When Si4 Ti3 Zr1 [No. 47] is calculated with PET-OMAD-S (machine-learned potential), the mean atomic volume is 15.0 Å³/atom.
We ran GGA-PBEsol on Cd1 Pb1 Se2 [No. 8] and found that its Se-site bond distance averaged over the first neighbor shell is 2.753 Å.
We ran LDA on As3 Cd6 P1 [No. 166] and found that its heat of formation is 0.17 eV/atom.
We ran SevenNet-l3i5+D3(BJ) (machine-learned potential) on SrCdAsCl [Pmm2] (remark: doubtful; without LO-TO splitting) and found that its top zone-centre optical mode is 191 1/cm.
We ran PBE+D3(BJ)+U on Cd2 Cu1 Ga1 S4 [No. 121] (-3.6% (100) biaxial strain) and found that its calculated electronic band gap is 1.04 eV.
We ran GGA-PBE on Hf1 O4 Sn1 [No. 65] and found that its calculated direct band gap is 2.590 eV.
We ran PBEsol+U on LiCoF4 [P21/c] (-3% uniaxial strain along [100]) (remark: not the ground state) and found that its largest on-site spin moment is 3.302 μ_B. Experimentally, unstrained LiCoF4 (P21/c) has an ordered moment of 3.62 μB (for Co, 2 K, neutron powder diffraction).
We ran GGA-PBE on Mn2 Se4 Zn1 [No. 227] (-1.2% (001) biaxial strain) and found that its total magnetic moment per atom is 1.13 μ_B/atom.